Calculated properties

* Ca5Zn3 (space group I4/mcm, #140): r²SCAN smallest zinc–zinc separation d_min 2.49 angstrom, distance between the nearest calcium and zinc atoms 3.14 angstrom
* La8GeAs3Se4 (space group R-3m, #166): r2SCAN+rVV10 ω_p 3.80 eV, rms band velocity at the Fermi level 6.86 ×10⁵ m/s, bulk resistivity × electron mean free path 23.9 ×10⁻¹⁶ Ω m², minimum plasma frequency 3.77 eV, highest plasma frequency ω_p in any direction 3.81 eV, resistivity–mean free path product along the best axis 23.8 ×10⁻¹⁶ Ω m²
* GdNiGe3 (space group Cmmm): r²SCAN elastic constant C44 61.3 GPa, elastic constant C55 61.4 GPa, elastic constant C66 76.1 GPa
* FeNiRh2 (space group I4/mmm, #139): r²SCAN Fermi-level density of states 0.62 per eV per atom
* AgSbF6 (silver hexafluoroantimonate) (space group Ia-3, #206): r²SCAN electron effective mass m* 0.56 mₑ
* AgNiTc2O8 (space group C2/m, #12): r2SCAN+U ω_p 0.75 eV, rms band velocity at the Fermi level 0.96 ×10⁵ m/s, bulk resistivity × electron mean free path 90.9 ×10⁻¹⁶ Ω m², minimum plasma frequency 0.58 eV, highest plasma frequency ω_p in any direction 0.87 eV, resistivity–mean free path product along the best axis 70.5 ×10⁻¹⁶ Ω m²
* AgBiSe2 (silver bismuth selenide) (space group I4_1/amd, #141): HSE computed electronic band gap 0.4 eV [measured: AgBiSe2 (P-3m1): band gap = 0.6 eV (at an unstated temperature)]
* CuCd(AsO4)(OH) (space group Pnma, #62): r2SCAN+U n(Cu 3d) per atom summed over filled states 9.2, centre of gravity of the occupied Cu 3d states with respect to the top of the valence band -3.21 eV, n(Cd 4d) per atom summed over filled states 10, centre of gravity of the occupied Cd 4d states with respect to the top of the valence band -6.65 eV, n(H 1s) per atom summed over filled states 0.3, centre of gravity of the occupied H 1s states with respect to the top of the valence band -6.91 eV
* Hf3Ti3GaSb2 (space group P-62m, #189): r²SCAN mean Bader charge on hafnium atoms 1.02 e, mean Bader charge on titanium atoms 0.96 e, mean Bader charge on gallium atoms -2.03 e, mean Bader charge on antimony atoms -1.96 e
* (NH4)2S2O5 (space group Pnma, #62): r2SCAN+rVV10 heat of formation -0.8 eV atom⁻¹ [measured: (NH4)2S2O5 (phase not stated): formation enthalpy = -299.5 kcal/mol (298 K)]
* CaAuZn2Al (space group Imm2, #44): r²SCAN heat of formation -0.5 eV atom⁻¹
* BaAu2Sn2 (space group I4/mmm, #139): r²SCAN computed band-gap energy (incl. SOC) 0.00 eV